Simulation summary

Crystal, Space group, System, Theory, Remark, Result, expt.
Ba3HfZrSnO9, P3m1, -, TASK, -, theoretical smallest direct gap 5.577 eV, -
MgCdSnS3, P3m1, +0.5% biaxial strain in the (11-20) plane, r2SCAN+D3(BJ), -, "energy relative to the unstrained cell 0.413 meV/atom; mean in-plane stress, positive in tension 0.642 GPa", -
MgCd2Zn2O5, "R3m, No. 160", -, hybrid DFT (HSE06), -, formation energy -1.51 eV/atom, -
LiInSn2O6, "R3, No. 146", -, SevenNet-0+D3(BJ) (machine-learned potential), -, elastic constant C44 67.65 GPa; Poisson's ratio (Hill average) 0.297; longitudinal speed of sound in a polycrystal 5.963 km/s; transverse speed of sound in a polycrystal 3.205 km/s; elastic Debye temperature 466.8 K, -
C2BiO3, C2/m, -2.4% biaxial strain in the (100) plane, rVV10, without LO-TO splitting, highest zone-center phonon frequency 1752 cm-1, -
tetragonal ZrO2, -, -, TM, -, volume 11.3 Å³/atom, volume 11.16 Å³/atom (diffraction)
InTlAl3Sb5, "Imm2, No. 44", -, DFT (LDA), -, mean electron effective mass 0.03 m_e, -
SrPdIn, "C2/m, No. 12", -, PET-OMat-S (machine-learned potential), -, shear modulus (Hill average) 15.66 GPa; Young's modulus (Hill average) 41.69 GPa; Poisson's ratio (Hill average) 0.331; longitudinal speed of sound in a polycrystal 3.107 km/s; transverse speed of sound in a polycrystal 1.560 km/s; elastic Debye temperature 174.6 K, -
Ni2AuCd, "P4/mmm, No. 123", -0.5% axial strain in the [100] direction, hybrid DFT (HSE06), -, "density of states within about 0.2 eV of the Fermi level 0.371 states/eV per atom; mean Fermi velocity 6.510 10⁵ m/s; energy relative to the unstrained cell 0.077 meV/atom; uniaxial stress, positive in tension -0.428 GPa", -
Ni2SiO4, Fd-3m, -, PBEsol+SOC, -, net magnetic moment 0.57 μB/atom, -
Cu3AsTe2Se2, "C2, No. 5", -, MACE-MPA-0 (machine-learned potential), -, volume 24.7 Å³/atom, -
Lu2Co2Al, Immm, -, HISS, doubtful: it relaxed to a cell whose proportions differ from the given one's by over 8%, density of states within about 0.2 eV of the Fermi level 0.333 states/eV per atom, -
Sn2GeSi5, "Pm, No. 6", -, hybrid DFT (HSE06), -, theoretical smallest direct gap 0.453 eV, -
GaVO4, "Cmcm, No. 63", -, HSE06+BSE, -, binding energy of the lowest direct exciton 1.087 eV; energy of the lowest bright exciton 3.805 eV; refractive index at 589 nm with excitons 2.167, -
NaAlPH, "P63mc, No. 186", -, WC, -, theoretical smallest direct gap 2.854 eV, -
Y5ScN6, C2/m, -, DFT-PBEsol, without LO-TO splitting, highest zone-center phonon frequency 574 cm-1, -
In2Ga3As5, "I-4m2, No. 119", -, HISS+SOC, -, theoretical band gap 0.96 eV, "Ga0.6In0.4As (alloy, F-43m): band gap 0.9 eV (polycrystal, direct, n-type, extrapolated to 0 K, optical absorption)"
TiGe, "Imm2, No. 44", at the lattice parameters of SnGe, DFT (r2SCAN), -, mean distance to the nearest neighbour 2.521 Å; mean distance from the Ti site to its 4 nearest neighbours 2.675 Å, -
LiHgBr3, "C2/m, No. 12", -1% (001) biaxial strain, r2SCAN+D3(BJ), -, lowest optical phonon at the zone centre (negative if imaginary) 10.39 cm⁻¹, -
LiCu2Si, "Fm-3m, No. 225", at 10 GPa, PET-OMAD-S (machine-learned potential), -, longitudinal speed of sound in a polycrystal 6.137 km/s; transverse speed of sound in a polycrystal 3.194 km/s; elastic Debye temperature 484.4 K, -
HfNbC, "Pmn21, No. 31", -, DFT-PBEsol, -, "density of states within about 0.2 eV of the Fermi level 0.408 states/eV per atom; Drude plasma energy (mean over directions) 3.596 eV; resistivity times mean free path, ρλ (mean over directions) 16.89 10⁻¹⁶ Ω m²", -
Y3In3Bi2O14, "C2, No. 5", -, SevenNet-0 (machine-learned potential), -, highest zone-centre vibration of the computed cell 705.3 cm⁻¹, -
In2Ga2AsSbP2, "Pm, No. 6", at 1 GPa, DFT (r2SCAN), -, volume 25.2 Å³/atom, -
Lu3ScTe3O4, "Amm2, No. 38", -, hybrid DFT (HSE06), -, theoretical band gap 0.00 eV, -